Simulation summary

## rhombohedral ordered Ga0.5Al1.5S3 (space group R3)
HSE06+D3(BJ) results
computed bandgap: 2.79 eV

## rock salt rubidium iodide (space group Fm-3m), under 1.5 GPa pressure
RPBE results
V/N: 50.1 Å^3/atom
experiment: RbI (Fm-3m) at ambient pressure: volume 49.47 Å³/atom (diffraction)

## cubic Li5 O1 P1 (space group F-43m)
PBEsol results
V/N: 14.3 Å^3/atom

## rhombohedral bismuth selenide (Bi2Se3) (space group R-3m)
r²SCAN results
formation energy per atom: 0.09 eV/atom
experiment: formation enthalpy -139.6 kJ/mol (powder, 298 K, EMF of concentration cells)

## PtCrO2 (space group C2/m), +2.4% uniaxial strain along [001]
LDA results
electronic DOS in a window of about ±0.4 eV centered on the Fermi energy: 0.251 states/eV per atom
maximum site-projected spin moment: 2.353 Bohr magnetons

## monoclinic Ba2Pd7Hg3O14 (barium palladium mercury oxide) (space group C2/m)
PBE results
electronic DOS in a window of about ±0.4 eV centered on the Fermi energy: 0.185 states/eV per atom

## rhombohedral Ni2Cu3 intermetallic (space group R-3m), ε = +3% along [0001], all other strain components zero
MACE-MPA-0 (machine-learned potential) results
ΔE vs. the undeformed cell: 8.689 meV/atom
σ (uniaxial, tension positive): 7.842 GPa

## SnSiGe2 (space group Pm), -0.75% biaxial strain in the (100) plane
PW91 results
computed bandgap: 0.00 eV